First-principles data

compound	symmetry	case	theory	remark	result	expt.
(0001) hexagonal Au-Ag compound AuAg3 surface	P63/mmc	7.1 Å thick film	revPBE	doubtful: it includes the strain energy of another functional's geometry	surface energy σ 0.55 J/m^2	-
(111) L12 PtCu3 surface	-	8.6 Å thick film	PBEsol	-	workfunction 5.09 eV	-
TiV4Si3	I4/mcm	(101) surface, 8.5 Å film	LDA	-	D(E) averaged from about 0.2 eV below to about 0.2 eV above EF 0.871 states/eV per atom	-
Nb2O5	Pmmn	(010) surface, 12.8 Å film	PBEsol	-	conduction band minimum below the vacuum level 4.51 eV	Nb2O5 (phase not stated): electron affinity 4.33 eV
trigonal Mg3CdZn2O6 (magnesium cadmium zinc oxide)	P3m1	Fe_Zn (site 2 of 2), on 1 of 6 sublattice sites	r2SCAN	doubtful: the moment doesn't fit the electron count, so bands are partly filled on this k-mesh	theoretical largest spacing between adjacent energy levels near the Fermi level 1.302 eV; theoretical electronic gap between occupied and empty levels 0.000 eV	-
trigonal CdH2O2	P-3m1	isolated sheet, 4 layers thick	r2SCAN+rVV10	-	electron effective mass 0.31 m_0	-
monoclinic Bi2Sb2Te5Se	Cm	isolated sheet, 2 layers thick	LDA	doubtful	conduction band minimum below the vacuum level 4.87 eV	-
orthorhombic HfS2 (hafnium sulfide)	Pca21	-	HSE03	-	theoretical band gap Eg 1.72 eV	HfS2 (P-3m1): band gap 1.9 eV
monoclinic SnGe2SiO8	Pm	-	HSE06	-	theoretical band gap Eg 3.63 eV	-
rhombohedral WS2	-	isolated sheet, 3 layers thick	LDA	doubtful	ionization energy 5.25 eV	WS2 (R3m): ionisation energy 5.74 eV (film, 1 layer)
monoclinic HfTiN2Cl2	P21/m	isolated sheet, 2 layers thick	HSE06	-	ionization energy 6.99 eV	-
VGeSi	F222	(110) surface, 6.1 Å film	r2SCAN	-	D(E) averaged from about 0.2 eV below to about 0.2 eV above EF 0.522 states/eV per atom	-
(10-10) trigonal Hf2CN surface	P-3m1	8.2 Å thick film	PBEsol	-	theoretical band gap Eg 0.00 eV	-
(11-20) delafossite LaCuO2 surface	R-3m	3.9 Å thick film	HSE06	-	conduction band minimum below the vacuum level 1.42 eV	-
monoclinic ScGaO3 (scandium gallium oxide)	C2/m	(100) face, 6.3 Å thick film	PBE	-	⟨dNN⟩ 1.901 Å; film thickness measured between the outermost atomic centers 4.201 Å; minimum nearest-neighbour distance 1.853 Å	-
cubic Laves phase SrPd2	-	H_i[0], calculated in a cell of 24 atoms	PBEsol	-	largest host-atom relaxation distance 0.088 Å	-